1. TaNi2 (I4/mmm), +1% uniaxial strain along [110]: GGA-PBE average DOS within approximately ±0.2 eV of the Fermi level 0.434 states/eV per atom, mean Fermi speed 4.198 10⁵ m/s
2. C15 ZrMo₂ (#227): GGA-PBE average DOS within approximately ±0.2 eV of the Fermi level 0.547 states/eV per atom
3. fcc copper: LDA (VWN) average DOS within approximately ±0.2 eV of the Fermi level 0.295 states/eV per atom, mean Fermi speed 11.02 10⁵ m/s
4. Ti (Fm-3m): GGA-PBEsol average DOS within approximately ±0.2 eV of the Fermi level 1.647 states/eV per atom, mean Fermi speed 3.559 10⁵ m/s, Drude ħω_p (rms average over x, y and z) 6.028 eV, ρ0λ averaged over transport directions 5.266 10⁻¹⁶ Ω m²; vs measured: Ti (P63/mmc): plasma energy = 2.52 eV (Drude fit by eye to infrared optical constants)
5. B2 rhodium aluminide, -0.5% uniaxial strain along [111]: WC average DOS within approximately ±0.2 eV of the Fermi level 0.268 states/eV per atom, mean Fermi speed 5.172 10⁵ m/s, E_strain 0.284 meV/atom, applied uniaxial stress (σ > 0 for tension) -1.528 GPa
6. Ta₂CoNi (#47): GGA-PBE average DOS within approximately ±0.2 eV of the Fermi level 0.986 states/eV per atom, mean Fermi speed 3.977 10⁵ m/s
7. L12 TaIr₃ (#221): DFT-LDA average DOS within approximately ±0.2 eV of the Fermi level 0.361 states/eV per atom, mean Fermi speed 6.243 10⁵ m/s
8. scandium monophosphide (ScP) (#225), on the lattice of ScAs: GGA-PBE average DOS within approximately ±0.2 eV of the Fermi level 0.126 states/eV per atom
9. rock-salt zirconium(IV) carbide, +3.38% shear strain between [110] and [001]: GGA-PBEsol average DOS within approximately ±0.2 eV of the Fermi level 0.154 states/eV per atom, mean Fermi speed 5.386 10⁵ m/s, Drude ħω_p (rms average over x, y and z) 3.191 eV, ρ0λ averaged over transport directions 31.85 10⁻¹⁶ Ω m², E_strain 7.153 meV/atom, shear stress component 5.277 GPa
10. gray tin (elemental tin), +2.4% biaxial strain in the (111) plane, other dimensions held: GGA-PBEsol average DOS within approximately ±0.2 eV of the Fermi level 0.100 states/eV per atom, E_strain 11.41 meV/atom, average in-plane stress (σxx + σyy)/2 (tensile > 0) 2.086 GPa
11. fcc niobium dihydride, -1.2% uniaxial strain along [001]: r²SCAN average DOS within approximately ±0.2 eV of the Fermi level 0.318 states/eV per atom, mean Fermi speed 5.643 10⁵ m/s, Drude ħω_p (rms average over x, y and z) 6.097 eV, intraband plasma energy for polarisation parallel to the basal plane 6.174 eV, c-axis Drude plasma frequency 5.938 eV, ρ0λ averaged over transport directions 8.088 10⁻¹⁶ Ω m²
12. SbBN₂ (#115), on the lattice of AlBN2: GGA-PBE average DOS within approximately ±0.2 eV of the Fermi level 0.374 states/eV per atom, mean Fermi speed 3.991 10⁵ m/s